DFT results

formula  symmetry  system  method  result  measured
cubic ScRh3B  Pm-3m  -  r²SCAN  density of states within about 0.2 eV of the Fermi energy 0.618 states/eV per atom; direction-averaged Drude plasma frequency 3.705 eV; ⟨ρλ⟩ (orientational average) 12.31 10⁻¹⁶ Ω m²  -
rhombohedral InGaNAs  R3m  -  GGA-PBEsol  density of states within about 0.2 eV of the Fermi energy 0.302 states/eV per atom  -
WMoC  P3m1  on the lattice of HfMoC  GGA-PBEsol  density of states within about 0.2 eV of the Fermi energy 0.600 states/eV per atom; mean Fermi velocity ⟨vF⟩ 5.533 10⁵ m/s; direction-averaged Drude plasma frequency 6.150 eV; basal-plane Drude plasma energy ħω_p 5.761 eV; ħω_p,c 6.863 eV; ⟨ρλ⟩ (orientational average) 8.081 10⁻¹⁶ Ω m²  -
rhombohedral WSiC2  R3m  -  r²SCAN  density of states within about 0.2 eV of the Fermi energy 0.374 states/eV per atom; mean Fermi velocity ⟨vF⟩ 3.504 10⁵ m/s; direction-averaged Drude plasma frequency 3.526 eV; basal-plane Drude plasma energy ħω_p 3.884 eV; ħω_p,c 2.670 eV; ⟨ρλ⟩ (orientational average) 16.14 10⁻¹⁶ Ω m²  -
hexagonal Ru3Rh  P-6m2  -  r²SCAN  density of states within about 0.2 eV of the Fermi energy 0.796 states/eV per atom; mean Fermi velocity ⟨vF⟩ 5.676 10⁵ m/s; direction-averaged Drude plasma frequency 7.516 eV; basal-plane Drude plasma energy ħω_p 8.076 eV; ħω_p,c 6.246 eV; ⟨ρλ⟩ (orientational average) 5.531 10⁻¹⁶ Ω m²  -
B1 tantalum carbide  -  -1.6% isotropic strain within the (001) plane  r²SCAN  density of states within about 0.2 eV of the Fermi energy 0.294 states/eV per atom; mean Fermi velocity ⟨vF⟩ 10.15 10⁵ m/s; direction-averaged Drude plasma frequency 8.610 eV; basal-plane Drude plasma energy ħω_p 8.669 eV; ħω_p,c 8.491 eV; ⟨ρλ⟩ (orientational average) 6.846 10⁻¹⁶ Ω m²  unstrained TaC (Fm-3m): plasma energy = 7.9 eV (fit to optical phase data)
tetragonal Hf2Al  I4/mcm  -  WC  density of states within about 0.2 eV of the Fermi energy 1.015 states/eV per atom  -
orthorhombic Ti2NbTaN4  Cmmm  using the Ti2NbVN4 cell parameters  r²SCAN  density of states within about 0.2 eV of the Fermi energy 0.384 states/eV per atom  -
hcp Mg  P63/mmc  -  r²SCAN  density of states within about 0.2 eV of the Fermi energy 0.388 states/eV per atom; direction-averaged Drude plasma frequency 7.362 eV; basal-plane Drude plasma energy ħω_p 7.139 eV; ħω_p,c 7.790 eV; ⟨ρλ⟩ (orientational average) 10.51 10⁻¹⁶ Ω m²; product of resistivity and electron mean free path in the ab plane 10.98 10⁻¹⁶ Ω m²  -
tetragonal Ni2ZrSi2  I4/mmm  -  GGA-PBEsol  density of states within about 0.2 eV of the Fermi energy 0.583 states/eV per atom; isotropic shear modulus μ (Hill approximation) 88.13 GPa; Hill Young's modulus EH 228.2 GPa; elastic stiffness c11 277.9 GPa; elastic stiffness c12 112.4 GPa; elastic stiffness c13 150.1 GPa  -
hcp lanthanum  -  -  r²SCAN  density of states within about 0.2 eV of the Fermi energy 1.550 states/eV per atom  -
face-centered cubic iridium  -  -  GGA-PBE  density of states within about 0.2 eV of the Fermi energy 0.915 states/eV per atom; mean Fermi velocity ⟨vF⟩ 7.894 10⁵ m/s; direction-averaged Drude plasma frequency 10.72 eV; ⟨ρλ⟩ (orientational average) 3.669 10⁻¹⁶ Ω m²  Ir (Fm-3m): product of resistivity and mean free path = 3.8 10⁻¹⁶ Ω m² (film, 295 K, by Fuchs' model, Fuchs-Sondheimer fit of resistivity against thickness)